DFT results

DFT-PBEsol predicts that cubic boron nitride (at 16 gigapascals) has a theoretical smallest direct gap of 9.044 eV. In experiments on BN (hexagonal (layered), P63/mmc), the smallest direct gap is 6.42 eV (film, 300 K, photocurrent excitation spectroscopy).